(110)-oriented orthorhombic MoNbW4 surface [Amm2, orthorhombic], 7.8 Å film by DFT-r2SCAN => theoretical band-gap energy 0.00 eV
hexagonal CaGa2LaPd4 [P-6m2, hexagonal] by r2SCAN+SOC => theoretical band-gap energy 0.00 eV
Ti4AuIn3 [P4/mmm], (110) surface, 8.3 Å film by DFT (LDA) => theoretical band-gap energy 0.00 eV
(110)-oriented monoclinic ordered FrBr0.4I0.6 surface [C2/m, monoclinic], 10.1 Å film by DFT-HSE06 => theoretical band-gap energy 4.23 eV
Mg6In2Ga [P-62m], (10-10) surface, 13.9 Å film by DFT (LDA) => theoretical band-gap energy 0.00 eV
orthorhombic N2OTaY [Pnma, orthorhombic] by DFT-HSE06 => theoretical band-gap energy 2.10 eV; vs lab value: N2OTaY (alloy, Pnma): band gap 2.1 eV (diffuse reflectance)
(100)-oriented tetragonal AgAl2Ti surface [I-4m2, tetragonal], 9.7 Å film by HLE17 => theoretical band-gap energy 0.00 eV
orthorhombic GaKS2 [Pna21, orthorhombic] by DFT-PBEsol => theoretical band-gap energy 2.64 eV
orthorhombic Bi2SSe2 [Pnma, orthorhombic] by DFT-HSE06 => theoretical band-gap energy 1.65 eV
LaRhSb2 [P4/nmm], (100) surface, 13.1 Å film by DFT-HSE06 => theoretical band-gap energy 0.00 eV
(110)-oriented tetragonal GaMgRu surface [I4mm, tetragonal], 11.2 Å film by DFT-HSE06 => theoretical band-gap energy 0.00 eV
monoclinic Co4Ge4VW3 [Pm, monoclinic] by DFT-HSE06 => theoretical band-gap energy 0.00 eV
(100)-oriented tetragonal IrPtSi2Y surface [P4/nmm, tetragonal], 8.2 Å film by HSE12 => theoretical band-gap energy 0.00 eV
Cd4HgS3Te2 [Cm], (010) surface, 6.5 Å film by BLYP => theoretical band-gap energy 1.59 eV
(101)-oriented tetragonal Fe4Hf5Ta surface [P4/mmm, tetragonal], 9.2 Å film by DFT-HSE06 => theoretical band-gap energy 0.00 eV
(110)-oriented cubic InMgScZn surface [F-43m, cubic], 12.0 Å film by DFT-HSE06 => theoretical band-gap energy 0.00 eV
Sc3Pd2Zn, (110) film, about 9 Å thick, with Ni for the outermost Pd by DFT-HSE06 => theoretical band-gap energy 0.00 eV
SrCa4Mg [P4/mmm], (110) surface, 8.5 Å film by HSE12s => theoretical band-gap energy 0.00 eV
FePt3V2, (010) thin film, about 11 Å thick ({110} on the underlying tetragonal axes), with Co for the outermost Pt by PBEsol+DMFT => theoretical band-gap energy 0.00 eV
(010)-oriented monoclinic Pb3SSe2 surface [P21/m, monoclinic], 6.4 Å film by DFT-HSE06 => theoretical band-gap energy 1.18 eV
monoclinic Ag8AuPt2 [C2/m, monoclinic] by HSEsol => theoretical band-gap energy 0.00 eV
(001)-oriented tetragonal AuCu2 surface [I41/amd, tetragonal], 5.7 Å film by HISS => theoretical band-gap energy 0.00 eV
hexagonal Au3Co2Hf3 [P-62m, hexagonal] by PBEsol+DMFT => theoretical band-gap energy 0.00 eV
MnAl [Pm-3m], (110) surface, 18.5 Å film by LDA (VWN) => theoretical band-gap energy 0.00 eV
Co2Fe2Ge, (0001) thin film, about 12 Å thick (on the ordered crystal's own axes), with Ru for the outermost Fe by DFT-HSE06 => theoretical band-gap energy 0.00 eV
(001)-oriented wolframite-type MoNiO4 surface, 4.9 Å film by DFT-HSE06 (remark: not the ground state) => theoretical band-gap energy 3.71 eV; vs lab value: bulk MoNiO4 (P2/c): band gap 1.7 eV (polycrystal, 295 K, optical reflectance edge)
monoclinic Ag2CuInO8P2 [C2/m, monoclinic] by DFT-HSE06 => theoretical band-gap energy 2.47 eV
monoclinic Hg2Mg3SSeTe3 [Pm, monoclinic] by DFT-r2SCAN => theoretical band-gap energy 0.00 eV
(100)-oriented tetragonal Ni6Se2Sn surface [I4mm, tetragonal], 3.6 Å film by DFT-PBEsol => theoretical band-gap energy 0.00 eV
(100)-oriented monoclinic GeO2 surface [C2/m, monoclinic], 13.7 Å film by DFT-HSE06 => theoretical band-gap energy 4.35 eV; vs lab value: bulk GeO2 (rutile, P42/mnm): band gap 4.68 eV
(010)-oriented orthorhombic Cu2GeSe3 surface, 11.7 Å film by DFT (LDA) => theoretical band-gap energy 0.00 eV; vs lab value: bulk Cu2GeSe3 (Imm2): band gap 0.78 eV (direct)
(100)-oriented orthorhombic ordered BaSe0.8Te0.2 surface [Immm, orthorhombic], 9.4 Å film by DFT-HSE06 => theoretical band-gap energy 2.62 eV